Formula & Symmetry & Case & Functional & Remark & Theoretical electronic band gap [eV] & observed \\
\hline
farringtonite Mg₃(PO₄)₂ & P2₁/c & - & r²SCAN0 & - & 8.32 & - \\
Cd₁₂Ge₁₇B₈O₅₈ & P4̄ & structure relaxed at the r²SCAN level & HSE06 with spin-orbit coupling & - & 3.79 & Cd12Ge17B8O58 (phase not stated): band gap 4.27 eV (powder) \\
Ba₂GdInSe₅ & Cmc2₁ & geometry: r2SCAN-rVV10 & PBE0 & - & 2.67 & band gap 2.24 eV (diffuse reflectance) \\
Ba2InSbSe5 & Cmc21 & on the r2SCAN+rVV10 structure & evGW0 & - & 1.85 & band gap 1.92 eV (powder) \\
SrFe12O19 & P63/mmc & - & RPBE & - & 0.13 & smallest direct gap 1.7 eV \\
Li₂SiO₃ & Cmc2₁ & structure relaxed at the r²SCAN level & DD-r²SCANH & - & 9.62 & - \\
antifluorite Mg₂Ge & - & structure relaxed at the r²SCAN level & LC-ωPBE & - & 4.09 & band gap 0.57 eV \\
ZrW2O8 & P213 & - & HSE & - & 5.26 & band gap 4.0 eV (powder) \\
Mo₂S₃ & P2₁/m & - & HSEsol & - & 0.00 & - \\
C40 CrSi₂ & - & - & B3LYP & - & 1.73 & band gap 0.35 eV (C40, thermal gap, resistivity and Hall effect) \\
CuFeS₂ & I4̄2d & - & HSE06+D3 & D3 may have made this false & 1.57 & band gap 0.53 eV (chalcopyrite) \\
PbVO₂(SeO₃)F & Pbca & - & B3LYP & - & 4.61 & PbVO2(SeO3)F (orthorhombic): band gap 2.69 eV \\
rock-salt ScN & Fm-3m & - & HSE & - & 0.91 & band gap 0.9 eV \\
Cs₅P₅Se₁₂ & P4̄ & geometry: r2SCAN-rVV10 & G0W0 from HSE06 & - & 3.03 & optical gap 2.17 eV (approximate absorption edge) \\
BiPS₄ & Ibca & geometry: r2SCAN-rVV10 & DD-r²SCANH with spin-orbit coupling & - & 2.08 & - \\
Ba₃Sr₂Ti₅O₁₅ & C2/m & structure relaxed at the r²SCAN level & HSE06 with spin-orbit coupling & - & 3.24 & Ba0.6Sr0.4TiO3 (alloy, Pm-3m): optical gap 3.1 eV (ceramic, UV-vis absorption) \\
CdI2-type CoI₂ & - & using the Hubbard-U-corrected r2SCAN-rVV10 structure & G0W0 from r²SCAN with spin-orbit coupling & - & 2.20 & - \\
antifluorite K₂Se & - & - & revTPSS & - & 2.41 & - \\
Tl₂TeBr₆ & P4/mnc & - & r²SCANh & - & 2.79 & optical gap 2.06 eV (optical) \\
Cs3As & P63cm & - & B3LYP & - & 0.62 & - \\
klockmannite CuSe & P6₃/mmc & - & HSEsol & - & 0.00 & - \\
Ag₅IO₆ & R3̄c & - & HSE & - & 1.14 & band gap 1.4 eV (optical) \\
orthorhombic GeSe & - & geometry: r2SCAN-rVV10 & LAK & - & 1.19 & band gap 1.2 eV (optical) \\
6H-B Ba₃NiSb₂O₉ & - & - & HSEsol & - & 2.58 & - \\
Ba2B6O9(OH)4 & P21 & - & revTPSS & - & 5.67 & - \\
rutile MnF2 & P42/mnm & on the r2SCAN+U structure & B3LYP & - & 4.88 & band gap 9.0 eV (rutile) \\
wurtzite MgTe & P6₃mc & - & B3LYP & - & 3.58 & band gap 3.49 eV (β, wurtzite, direct) \\
orthorhombic perovskite CaZrO₃ & - & - & r²SCANh & - & 5.47 & - \\
BaMn₂As₂ & I4/mmm & structure relaxed at the r²SCAN level & G0W0 from r²SCAN+U with spin-orbit coupling & - & 0.96 & band gap 0.86 eV (single crystal, infrared transmission) \\
double perovskite Cs₂TlAgBr₆ & - & - & r²SCAN+D4 & - & 0.00 & band gap 0.95 eV (double perovskite, direct, parity-forbidden transition) \\
rock-salt SrSe & Fm-3m & on the r2SCAN+rVV10 structure & DD-RSH-CAM with spin-orbit coupling & - & 3.58 & band gap 3.81 eV (NaCl type, single crystal, 2 K, indirect, X conduction band to Γ valence band) \\
chalcopyrite CuGaTe₂ & - & geometry: r2SCAN-rVV10 & DD-RSH-CAM with spin-orbit coupling & - & 1.47 & band gap 1.23 eV (chalcopyrite) \\